C [R-3m] / DFT-LDA / mean atomic volume: 9 Å3/atom [expt.: C (Fd-3m): volume 5.67 Å³/atom (diffraction)]
CoGaF5 [#63] / PBE+U / maximum spin magnetic moment on a single atom: 2.810 μ_B
WRuO4 [#65], at 8 GPa / DFT (PBEsol) / D(E) averaged from about 0.2 eV below to about 0.2 eV above E_F: 0.434 states/eV per atom
MgSnO2 [#6], at 2.5 GPa / optB88-vdW / directionally averaged hole effective mass (harmonic mean): 1.854 m_0